DFT results

Calculations on zinc-blende copper(I) bromide with r²SCAN yield a net magnetic moment μ of 0.00 μB per atom.

Calculations on MoNi₂Se₅ (P-6m2) with r²SCAN+rVV10 (remark: the magnetic order is undecided) yield a net magnetic moment μ of 0.12 μB per atom.

Calculations on NbAsS₅ (C2/m) with r²SCAN+rVV10 yield a cell volume per atom of 22.1 Å3/atom.

With r²SCAN, we obtain for the (100) surface of Ti2MnIn (Fm-3m) (remark: perhaps lowered by a distortion) a specific surface energy of 1.30 J m-2.

With r²SCAN+rVV10, we obtain for Mn₅S₈ (P-4) a maximum local magnetic moment of 3.90 μ_B, a Js of 0.53 T, a Fermi-level spin polarization magnitude of 86 % and an E(lowest non-FM order) − E(FM) of -61 meV per magnetic atom.

With r²SCAN+U, we obtain for NbV2O6 (Pca21) a mass density of 5.08 g/cm^3 and an energy above the lowest-energy combination of other phases of 7 meV/atom.

Measurements on LiFeP2O7 (P21) find a volume of 11.51 Å³/atom (diffraction). Calculations on lithium iron(III) pyrophosphate (LiFeP₂O₇) (P2₁/m) with r²SCAN+U yield a cell volume per atom of 9.8 Å3/atom.

With HSE06, we obtain for In₂CoTe₄ (P3m1) a calculated smallest direct gap of 0.99 eV.

In the lab, CuCrO2 (R-3m) shows a volume of 10.91 Å³/atom (diffraction). Calculations on cuprous chromite (CuCrO₂) (R-3m) with r²SCAN+U+rVV10 yield a cell volume per atom of 10.8 Å3/atom.

Calculations on GdLa₂O₄ (P-3m1) with r²SCAN yield an enthalpy of formation of -3.49 eV/atom.

Calculations on W₂Si₂O₇ (C2/m) with r²SCAN+U yield a net magnetic moment μ of 0.00 μB per atom.

Calculations on osmium monoboride (OsB) (I4₁md) with r²SCAN yield a net magnetic moment μ of 0.00 μB per atom.

Calculations on Sn₅Ru₁₀Ta₂TiLu₂ (I4/mmm) with r²SCAN yield a B0 of 209 GPa.

With r²SCAN+U, we obtain for GaFeNiZnO₅ (Pm) a calculated smallest direct gap of 1.99 eV.

With r²SCAN+U+rVV10, we obtain for FeNbO2F4 (P3m1) a maximum local magnetic moment of 4.09 μ_B, a Js of 0.00 T and an E(lowest non-FM order) − E(FM) of -62 meV per magnetic atom.

Calculations on FeP₃N₆ (P4₃2₁2) with r²SCAN+rVV10 yield an enthalpy of formation of -0.47 eV/atom.